Formula & Space group & System & experimental value & Method & Result \\
\hline
CsSc(SO4)2 & No. 164 & - & - & DFT-HSE06 & cell volume per atom 18 Å³ per atom \\
Ca2CoTeO6 & No. 14 & - & - & r2SCAN+U & spin polarisation of the current along its most favourable direction 0.0 %; maximum altermagnetic spin splitting 0.00 eV; average altermagnetic spin splitting 0.000 eV; energy gain of the most stable altermagnetic configuration over the lowest non-altermagnetic one -0.8 meV per magnetic atom \\
Ho3Mg3CuGa2 & No. 189 & element: H & - & DFT-r2SCAN & mean binding energy of the H atoms taken up on filling 0.47 eV \\
LiSr2FeN2 & No. 136 & compare: mixture & - & DFT (LDA) & LDA equilibrium volume 16.56 Å³ per atom; E_f (LDA) -0.653 eV/atom; maximum local magnetic moment (LDA) 0.68 Bohr magnetons \\
GdOF & Pnma & - & GdOF (R-3m): formation enthalpy -1201 kJ/mol (powder, 298 K, oxide melt drop solution calorimetry) & DFT-PBE & formation energy from the elements -3.7 eV/atom \\
Lu2Hf2O7 & No. 1 & no spin & - & DFT-r2SCAN & cell volume per atom 12 Å³ per atom \\
Rb2NaAsBr6 & Fm-3m & - & - & r2SCAN+rVV10 & total magnetic moment per atom 0.0 μB/atom \\
NaLuO2 & No. 166 & - & - & DFT-r2SCAN & cell volume per atom 13 Å³ per atom \\
TlAgI2 & No. 140 & - & volume 33.30 Å³/atom (diffraction) & DFT-PBE & cell volume per atom 36 Å³ per atom \\
LiScTiO4 & No. 46 & - & - & DFT-r2SCAN & formation energy from the elements -3.3 eV/atom \\
La5Sn4 & No. 193 & - & - & DFT-PBE & total magnetic moment per atom 0.0 μB/atom \\
scheelite-type NaBiMo2O8 & No. 82 & - & - & r2SCAN+rVV10 & formation energy from the elements -2.1 eV/atom \\
NaLi2Cl3 & No. 136 & compare: mixture & - & RPBE & RPBE equilibrium volume 26.38 Å³ per atom; RPBE formation energy -1.802 eV/atom \\
LiTcO4 & No. 63 & - & - & DFT-r2SCAN & cell volume per atom 13 Å³ per atom \\
FeSO5 & No. 2 & - & - & r2SCAN+U & total magnetic moment per atom 0.0 μB/atom \\
Co2S3 & No. 167 & - & - & DFT-PBE & cell volume per atom 14 Å³ per atom \\
KAuF4 & No. 88 & - & - & DFT-PBE & total magnetic moment per atom 0.0 μB/atom \\
BaCdSb2 & No. 139 & - & density 6.56 g/cm³ (SrZnBi2 type, single crystal, X-ray density, X-ray diffraction) & DFT-r2SCAN & D_calc 6.31 g cm⁻³; decomposition energy (negative if stable) 17 meV per atom; E_coh 2.81 eV/atom; DOS at the Fermi level 0.16 per eV per atom \\
LaCl3 & No. 221 & - & LaCl3 (P63/m): band gap 7.0 eV & DFT-PBE & calculated band gap 1.5 eV \\
MnClF2 & No. 123 & - & - & r2SCAN+rVV10 & cell volume per atom 17 Å³ per atom \\
YAlTe3 & No. 119 & - & - & DFT-HSE06 & calculated minimum direct band gap 0.33 eV \\
Mn4F15 & No. 5 & - & - & PBE+U & cell volume per atom 15 Å³ per atom \\
MnV2O4 & I41/a & u: 6.8, double counting: following, kelvin: 600 & - & PBEsol+DMFT at 600 K with U = 6.8 eV & proportion of states on the magnetic ions at the poorer edge of the DMFT band gap, defined as 0 if the gap is absent or set by a broad band 82 % \\
LiBeP & No. 129 & - & - & LAK & calculated minimum direct band gap 2.30 eV \\